Q: What does DFT-HSE06 give for Ta3MoW4 (Cmmm)?
A: The D(E) averaged from about 0.2 eV below to about 0.2 eV above E_F is 0.430 states/eV per atom.

Q: What does DFT-PBEsol give for PtRh2Ga (Cmmm, #65)?
A: The D(E) averaged from about 0.2 eV below to about 0.2 eV above E_F is 0.761 states/eV per atom, the average v_F is 4.751 10⁵ m/s, the polycrystalline shear modulus in the Voigt-Reuss-Hill approximation is 111.1 GPa, the VRH Young's modulus is 290.3 GPa, the Voigt-Reuss-Hill Poisson ratio ν_VRH is 0.306 and the polycrystalline longitudinal elastic wave velocity v_l is 5.331 km/s.

Task: estimate the optB86b-vdW result for Al3BN2As2 (P3m1) (on the lattice of Al3BN2P2).
Answer: D(E) averaged from about 0.2 eV below to about 0.2 eV above E_F 0.152 states/eV per atom

Task: estimate the DFT (LDA) result for Ru2GeZn (P4/mmm, #123).
Answer: D(E) averaged from about 0.2 eV below to about 0.2 eV above E_F 0.997 states/eV per atom and average v_F 3.719 10⁵ m/s

Task: estimate the OFR2 result for TiAuZnAl (F-43m, #216).
Answer: D(E) averaged from about 0.2 eV below to about 0.2 eV above E_F 0.754 states/eV per atom and average v_F 2.743 10⁵ m/s

Task: estimate the DFT-r2SCAN result for Ta4N3 (I4/mmm, #139).
Answer: D(E) averaged from about 0.2 eV below to about 0.2 eV above E_F 0.276 states/eV per atom

Q: What does DFT-PBEsol give for SrRuO3 (I4/mcm) (+1% biaxial strain in the (110) plane, other dimensions held)?
A: The D(E) averaged from about 0.2 eV below to about 0.2 eV above E_F is 0.506 states/eV per atom, the spin polarization ratio near the Fermi energy is -18.59 %, the maximum site-projected spin moment is 1.002 Bohr magnetons, the ΔE vs. the undeformed cell is 3.177 meV atom⁻¹ and the avg. in-plane stress (+ = tension) is 4.306 GPa.
As measured, unstrained SrRuO3 (Pnma) has an ordered moment of 1.4 μB (for Ru, neutron powder diffraction).

Q: What does DFT-r2SCAN give for Hf2Bi (I4/mmm, #139)?
A: The D(E) averaged from about 0.2 eV below to about 0.2 eV above E_F is 0.772 states/eV per atom.

Q: What does DFT-PBEsol give for ScPt2Zn (I4/mmm, #139) (uniaxial ε_[100] = -2.25%, ε_⊥ = 0)?
A: The D(E) averaged from about 0.2 eV below to about 0.2 eV above E_F is 0.289 states/eV per atom, the average v_F is 7.420 10⁵ m/s, the ΔE vs. the undeformed cell is 6.277 meV atom⁻¹ and the uniaxial stress (+ tensile, − compressive) is -5.826 GPa.

Q: What does DFT (LDA) give for Y3ScO (Pm-3m, #221)?
A: The D(E) averaged from about 0.2 eV below to about 0.2 eV above E_F is 1.066 states/eV per atom.

Q: What does DFT-HSE06 give for Ba2MgIn3 (Cm, #8) (external pressure of 1 GPa)?
A: The D(E) averaged from about 0.2 eV below to about 0.2 eV above E_F is 0.412 states/eV per atom.

Q: What does TASK give for Y6InBiO2 (Fm-3m) (-0.5% uniaxial strain along [110])?
A: The D(E) averaged from about 0.2 eV below to about 0.2 eV above E_F is 0.845 states/eV per atom.